Simulation summary

Calculations on Ta₂LiNaO₆ [No. 146] with GGA-PBE yield an effective mass of electrons of 0.91 m₀.
With GGA-PBE, we obtain for Pb₃Ba (0001) [No. 166] (5.7 Å film) a vacuum work function of 2.63 eV.
With GGA-PBE, we obtain for ordered NiGe₀.₅Si₀.₅ (010) [No. 26] (5.6 Å film) (remark: doubtful: it includes the strain energy of another functional's geometry) a specific surface energy of 2.05 J/m².
With HSE06@PBE, we obtain for ZrCaS₃ [No. 62] a theoretical minimum vertical band gap of 1.478 eV.
As measured, BiSe (Fm-3m) has a volume of 26.87 Å³/atom (diffraction). With MACE-MPA-0 (machine-learned potential), we obtain for BiSe [No. 225] a mean atomic volume of 28.9 Å3/atom.
As measured, bulk SnSe2 (1T layered hexagonal (trigonal), P-3m1) has a band gap of 1.21 eV (77.6 K, scanning tunneling spectroscopy). With PBE0@PBE, we obtain for a sheet of 1T-SnSe2 [P-3m1] (5 layers) a theoretical band-gap energy of 1.79 eV.
With GGA-PBE, we obtain for CdPbSeTe (112̄0) [No. 160] (6.4 Å film) an ionization energy of 4.90 eV.
With r2SCAN+rVV10, we obtain for a neutral vacancy on the oxygen sublattice (V_{O}) in Al₂CO [No. 187] (32-atom cell, from the pure elements) (remark: doubtful: it includes the strain energy of another functional's geometry) an E_form of 6.02 eV.